First-principles data

According to revPBE+D3, rocksalt TiN (Fm$\bar{3}$m) (remark: without LO-TO splitting) has an ω$_{max}$(Γ) of 556 cm⁻¹.

At the HSEsol level, GdB$_6$ (Pm$\bar{3}$m) shows a ΔH$_f$ of -0.5 eV per atom.

According to optB88-vdW, Al$_{20}$Ti$_2$La (Fd$\bar{3}$m) has an a of 14.775 Å. Experimentally, it has a = 14.771 Å (298 K, diffraction).

At the GGA-PBEsol level, A15 V3Ga (Pm-3n) shows a site-resolved spin magnetic moment of V of 0.07 μ_B.

According to r2SCAN+D4, K2EuGeSe5 (P21/c) has a site-resolved spin magnetic moment of Eu of 6.83 μ_B.

According to revPBE, 1:2 ordered perovskite Ta$_2$MgBa$_3$O$_9$ has an electronic contribution to the dielectric constant of 4.51.

At the HSE06+D3 level, K$_3$B$_6$O$_{10}$Br (R3m) shows a volume per atom of 13 Å³/atom. In experiments on it, the volume is 13.12 Å³/atom (296 K, diffraction).

At the RPBE level, InBr$_3$ (C2/m) shows an a of 7.085 Å, a lattice parameter b of 12.270 Å, a c of 8.214 Å and a β of 105.37 °. Experiment gives it a = 6.646, b = 11.641, c = 6.633 Å (diffraction, on the paper's own axes).

At the r2SCAN+D3 level, Pb$_5$S$_2$I$_6$ (C2/m) shows an a of 14.467 Å, a lattice parameter b of 4.456 Å, a c of 14.697 Å and a β of 98.12 °. When Pb5S2I6 (C2/m) is measured, a = 14.338, b = 4.437, c = 14.552 Å (single crystal, single-crystal X-ray diffraction, on the paper's own axes).

According to GGA-PBEsol, chalcopyrite AlCuSe$_2$ (I$\bar{4}$2d) has an a of 5.555 Å and a c of 11.031 Å. In experiments on it, a = 5.604, c = 10.977 Å (chalcopyrite).

According to r2SCAN0, Ba2CuTeO6 (C2/m) (on the r2SCAN structure) has a computed energy gap of 4.9 eV.

According to RPA, body-centered cubic V (on the r2SCAN structure) has a bulk modulus B$_0$ of 169 GPa. In the lab, V (Im-3m) shows a bulk modulus of 158 GPa.